Calculated properties

We ran r2SCAN+U on rhombohedral CeNiF6 (R-3) and found that its ρ is 4.32 g/cc and its E_hull (compound itself excluded from the hull) is 42 meV/atom. When rhombohedral Li3Tl2 (R-3m) is calculated with DFT (r2SCAN), the ρ is 7.26 g/cc, the E_hull (compound itself excluded from the hull) is -3 meV/atom, the cohesion energy is 2.05 eV atom⁻¹ and the DOS(E_F) is 0.22 per eV per atom. We ran r2SCAN+U on monoclinic Mg4MnO5 (C2/m) and found that its cell volume per atom is 9.7 A^3/atom. We ran r2SCAN+U on cubic CaMn4Au3O12 (Im-3) and found that its maximum local magnetic moment is 3.40 μB, its saturation magnetization is 0.82 T, its magnitude of the spin polarization at the Fermi level is 100 % and its FM stabilisation energy against the most favourable competing order is 47 meV per magnetic atom. We ran DFT (r2SCAN) on Nb4Al (I4/mmm) and found that its cell volume per atom is 17.5 A^3/atom. When tetragonal EuHfIr2Pt4 (I4/mmm) is calculated with DFT (r2SCAN), the maximum local magnetic moment is 6.28 μB, the saturation magnetization is 0.00 T, the magnitude of the spin polarization at the Fermi level is 0.0 % and the FM stabilisation energy against the most favourable competing order is 0.0 meV per magnetic atom. We ran r2SCAN+rVV10 on hexagonal Cs2KP (P6_3/mmc) and found that its ρ is 3.44 g/cc, its E_hull (compound itself excluded from the hull) is -9 meV/atom and its cohesion energy is 1.87 eV atom⁻¹. When rhombohedral Ba2MnTcO6 (R3m) is calculated with r2SCAN+U, the calculated smallest valence-to-conduction band separation at the same k-point is 1.25 eV. When orthorhombic BaSe (barium monoselenide) (Cmcm) is calculated with r2SCAN+rVV10, the calculated bandgap is 2.11 eV. Experimentally, BaSe (Fm-3m) has a band gap of 3.6 eV. We ran DFT (r2SCAN) on orthorhombic ThRhPtSi (Cmcm) and found that its enthalpy of formation is -1.27 eV atom⁻¹. We ran DFT (r2SCAN) on trigonal SrZnBiH (P3m1) and found that its ρ is 6.69 g/cc, its E_hull (compound itself excluded from the hull) is -59 meV/atom and its cohesion energy is 2.60 eV atom⁻¹. We ran r2SCAN+U on cubic Sr2FeSiO6 (Fm-3m) and found that its maximum local magnetic moment is 3.98 μB and its saturation magnetization is 0.42 T. When orthorhombic AlAsO4 (aluminum orthoarsenate) (C222_1) is calculated with AFQMC on cohesion (with the RPA's size correction), the AFQMC cohesive energy is 5.16 eV atom⁻¹ and the ratio of the correlation contribution to the total cohesive energy is 39 %. We ran DFT (LDA) on orthorhombic VO (vanadium(II) oxide) (Pmmn) (compare: mixture) and found that its calculated Kohn–Sham gap in the local-density approximation (LDA) is 0.00 eV. When hexagonal SrIr2In3 (P6/mmm) (non-spin-polarized) is calculated with DFT (r2SCAN), the ρ is 10.35 g/cc, the cohesion energy is 4.24 eV atom⁻¹ and the DOS(E_F) is 0.68 per eV per atom. We ran DFT (r2SCAN) on defect chalcopyrite cadmium gallium telluride (I-4) and found that its ρ is 5.50 g/cc and its E_hull (compound itself excluded from the hull) is -19 meV/atom. In experiments on CdGa2Te4 (I-4), the density is 5.63 g/cm³ (thiogallate type, directly measured density).